Calculated properties

Calculations on FeBi2PbO6 (R3) (R3 order with 29% unlike pairs) with optPBE-vdW (remark: doubtful: it includes the strain energy of another functional's geometry) yield an energy of formation of -1.27 eV/atom.

With r2SCAN meta-GGA, we obtain for Cu2Ga12LaSr (I4/mmm) an energy of formation of -0.39 eV/atom.

Calculations on AuC2KN2 (R-3m) with WC (remark: doubtful: it includes the strain energy of another functional's geometry) yield an energy of formation of -0.02 eV/atom.

With r2SCAN meta-GGA, we obtain for O6RuSr2Zn (I4/m) an energy of formation of -2.07 eV/atom.

Measurements on Fe3Si (Fm-3m) find a formation enthalpy of -103 kJ/mol, or -0.267 eV per atom (at 298 K, by metal solution calorimetry). With SCAN+rVV10, we obtain for D03 triiron silicide an energy of formation of -0.30 eV/atom.

With HSE06 hybrid DFT, we obtain for Co3FeSi2 (C2/m) (C2/m ordered phase, 41% dissimilar pairs) (remark: doubtful: it includes the strain energy of another functional's geometry) an energy of formation of -0.17 eV/atom.

Calculations on Au3Pd4Ta2 (C2/m) with MS-B86bl yield an energy of formation of -0.40 eV/atom.

Experiment gives Pt3V (I4/mmm) a formation enthalpy of -110 kJ/mol (direct synthesis calorimetry at 1473 K). Calculations on Pt3V (Pmmn) with r2SCAN meta-GGA yield an energy of formation of -0.49 eV/atom.